PET-MAD-S 1.6 (machine-learned potential) run on AlBAs2 (Cm), +0.5% biaxial strain in the (001) plane finished: volume = 19 Å3/atom
DFT-r2SCAN run on silicon carbide (P6₃/mmc, #194) finished: volume = 8 Å3/atom [observed: SiC (R3m): volume = 10.35 Å³/atom (diffraction)]